Computed values

monoclinic La₃Ni₄Cu₂ in C2/m, monoclinic / DFT-r2SCAN / ε2 at 0.5 eV excluding the intraband (Drude) term 70 / ε2 at 0.75 eV excluding the intraband (Drude) term 54 / ε2 at 1 eV excluding the intraband (Drude) term 35 / ε2 at 1.25 eV excluding the intraband (Drude) term 30 / ε2 at 1.5 eV excluding the intraband (Drude) term 26 / ε2 at 2 eV excluding the intraband (Drude) term 20
monoclinic Rh₄Ir₃Zn in C2/m, monoclinic / DFT-r2SCAN / Rh 4d electron count per atom (filled states) 8.2 / normalized first moment of the occupied Rh 4d projected density of states about EF -3.16 eV / Ir 5d electron count per atom (filled states) 7.8 / normalized first moment of the occupied Ir 5d projected density of states about EF -3.68 eV / Zn 3d electron count per atom (filled states) 10 / normalized first moment of the occupied Zn 3d projected density of states about EF -7.33 eV
CoSb₃ skutterudite / DFT-r2SCAN / cell volume per atom 23 Å3/atom; vs observed: volume 23.69 Å³/atom (diffraction)
monoclinic Ba₃Si₂As₄ in C2/c, monoclinic / r²SCAN+rVV10 / effective hole mass along a direction 7° from the a axis 1.2 m_e / b-axis hole effective mass 2.2 m_e / hole effective mass at 7° from the normal to the ab plane 2.3 m_e
tetragonal LaNbSi in P4/nmm, tetragonal / DFT-r2SCAN / average Bader volume per La atom 26.3 Å3 / average Bader volume per Nb atom 17.8 Å3 / average Bader volume per Si atom 26.1 Å3
PdTi3S6 in R-3 / DFT-r2SCAN / bulk modulus K 70 GPa
triclinic Cs₂CaPu₃O₁₂ in P1̄, triclinic / DFT-r2SCAN / mn* at 22° to the bc-plane normal 2.6 m_e / electron effective mass along a direction 6° from [011̄] 8.4 m_e
cubic CeMgNi₄ in F4̄3m, cubic / DFT-r2SCAN / Q_LSP (−ε′/ε″) at 633 nm 0.15 / solar absorptance of an opaque sample 38 % / daylight transmission at 10 nm thickness 19 % / avg. Im ε_inter for λ from 800 to 2500 nm 54